Simulation summary

r2SCAN+rVV10 predicts that Hf substituting for Ta in TaCo7 (Fm-3m) (1 in 4) has a D(E) averaged from about 0.4 eV below to about 0.4 eV above E_F of 0.724 states/eV per atom, a spin polarization around the Fermi energy of -70.87 %, a net μ_spin per cell of 39.36 μ_B and a max. atomic spin moment m_s of 2.073 μ_B. r2SCAN+D3(BJ)+SOC predicts that the (0 0 1) surface of NaInSi2O6 pyroxene (10.3 Å slab) has a calculated energy band gap of 1.83 eV. GW (G0W0 from r2SCAN) gives Zr3TiS8 (R-3m) a calculated minimum direct band gap of 1.564 eV. HSE06 hybrid DFT predicts that a neutral vacancy on the Zn sublattice (VZn) in HfRh2Zn (P4/mmm) (32-atom supercell) has a D(E) averaged from about 0.4 eV below to about 0.4 eV above E_F of 0.159 states/eV per atom. DFT-LDA gives the (1 0 0) surface of Pd8Cu3 (C2/m) (8.3 Å slab) a vacuum work function of 5.34 eV. GGA-PBEsol gives the (10-10) surface of Sc3Pt4In (R-3m) (4.0 Å slab) a vacuum work function of 3.53 eV. vdW-DF gives a neutral vacancy on the Al sublattice (VAl) (site 1 of 6) in GaAl6P3As4 (Imm2) (vs. pure elements, 28 atoms/cell) (remark: doubtful: it includes the strain energy of another functional's geometry) an E_form of 3.77 eV. rVV10 predicts that AsS (C2/m) has an a-axis length of 12.93 Å, a lattice constant b of 3.457 Å and a c-axis length of 4.381 Å. r2SCAN+D4 predicts that substitutional Bi on the Si site (BiSi) in InSiTe3 (P-31m) (Bi doping level: 8.33%) (remark: doubtful) has a net μ_spin per cell of 0.500 μ_B and a max. atomic spin moment m_s of 0.095 μ_B. r2SCAN meta-GGA predicts that the (010) surface of NbCo6Al5 (Cmmm) (6.1 Å film) has a D(E) averaged from about 0.2 eV below to about 0.2 eV above E_F of 0.352 states/eV per atom and a spin polarization around the Fermi energy of 2.93 %. r2SCAN meta-GGA gives the (100) surface of Mg2Au2Ag3 (C2/m) (13.2 Å film) a vacuum work function of 3.65 eV. HSE06 hybrid DFT gives epsilon-silver vanadium oxide an a-axis length of 15.61 Å, a lattice constant b of 3.518 Å, a c-axis length of 9.586 Å and a conventional unit-cell parameter β of 127.5 degrees. Measurements on Ag2V4O11 (C2/m) find a = 15.48, b = 3.582, c = 9.537 Å (on the paper's own axes). PET-OMat-S (machine-learned potential) gives In3PAs2 (Pm) a Debye temperature (elastic) of 252.0 K. GGA-PBEsol predicts that the (1 0 0) surface of BaPd2GaSb (P4/nmm) (9.3 Å slab) has a ⟨d_NN⟩ of 2.680 Å, a height difference between the highest and lowest nuclei in the film of 7.654 Å and a shortest interatomic contact of 2.472 Å. r2SCAN meta-GGA gives a neutral vacancy on the Zr sublattice (VZr) (5-fold site) in Zr2Sb (I4/mmm) (30-atom simulation cell, Zr-rich chemical potentials) an E_form of 2.13 eV. rVV10 predicts that substitutional Sc on the Mo site (ScMo) in 2H-molybdenum ditelluride (P63/mmc) (1/8 substitution) (remark: doubtful: the moment doesn't fit the electron count, so bands are partly filled on this k-mesh) has a net μ_spin per cell of 2.701 μ_B and a max. atomic spin moment m_s of 0.613 μ_B. r2SCAN meta-GGA gives the (1 1 0) surface of CrIr5 (P4/mmm) (3.8 Å slab) a calculated energy band gap of 0.00 eV. TPSS predicts that Fe substituting for Ge (3-fold site) in ZrGe2N4 (R3m) (1 in 8) (remark: doubtful: it includes the strain energy of another functional's geometry) has a substitution energy E_sub of 1.46 eV. GGA-PBEsol predicts that Eu2PI (R-3m) has a total magnetic moment per atom of 3.49 μ_B/atom. GGA-PBEsol predicts that the (1 0 0) surface of SnSeTe (C2/m) (17.5 Å slab) has a ⟨d_NN⟩ of 2.802 Å, a height difference between the highest and lowest nuclei in the film of 14.97 Å and a shortest interatomic contact of 2.697 Å. GGA-PBEsol predicts that substitutional Zn on the Cu site (ZnCu) in LuCu2O4 (I41/a) (1/8 substitution) has an a-axis length of 5.560 Å, a c-axis length of 9.487 Å, an avg. dopant–NN distance (4 neighbors) of 1.989 Å and a ΔV/V (per-atom volumes) of 0.647 %. rev-vdW-DF2 gives the (1 0 1) surface of Ag9Cu (P4/m) (6.8 Å slab) a vacuum work function of 4.43 eV. r2SCAN meta-GGA gives Ni4Zn (R-3m) a D(E) averaged from about 0.2 eV below to about 0.2 eV above E_F of 1.046 states/eV per atom, a spin polarization around the Fermi energy of -65.97 % and a max. atomic spin moment m_s of 0.769 μ_B. WC predicts that substitutional Ag on the Ga site (AgGa) in zinc gallate (I41/amd) (1/8 substitution) (remark: doubtful: it includes the strain energy of another functional's geometry) has a substitution energy E_sub of 5.75 eV. r2SCAN meta-GGA predicts that a neutral vacancy on the Pt sublattice (VPt) (6-fold site) in La3Rh2Pt7 (C2/m) (vs. pure elements, 36 atoms/cell) has an E_form of 2.10 eV. r2SCAN+D3(BJ) gives substitutional Zr on the Sc site (ZrSc) (site 2 of 2) in Sc2CdSnO6 (R3) (1/8 substitution) a substitution energy E_sub of 1.51 eV. PET-OMat-S (machine-learned potential) predicts that a neutral vacancy on the Rh sublattice (VRh) (5-fold site) in ZrRh6Ge4 (P-6m2) (vs. pure elements, 33 atoms/cell) has an E_form of 1.42 eV. GGA-PBEsol predicts that substitutional Bi on the Sn site (BiSn) in HfRh6Sn (P4/mmm) (1/4 substitution) has a D(E) averaged from about 0.4 eV below to about 0.4 eV above E_F of 0.886 states/eV per atom. HSE12s predicts that substitutional Ge on the C site (GeC) (site 3 of 5) in WTi2Si2C5 (R3m) (1/20 substitution) has a D(E) averaged from about 0.4 eV below to about 0.4 eV above E_F of 0.235 states/eV per atom. HSE06 hybrid DFT predicts that the (1 1 0) surface of YLuS3 (Cmcm) (3.6 Å slab) has an ionization potential (IP) of 6.00 eV. PBEsol+DMFT predicts that NiCu4 (I4/m) has a highest long-lived on-site d-electron moment in the paramagnetic (PM) phase of 0.131 μ_B, a largest unscreened (instantaneous) d-shell local moment of 0.959 μ_B and a quasi-particle mass in units of the bare band mass of 1.344. r2SCAN meta-GGA predicts that Mg3Al2Pb10S15 (P1) (two dopants in close proximity) (remark: doubtful: it includes the strain energy of another functional's geometry) has a defect pairing energy (negative when pairing is favourable) of -0.500 eV.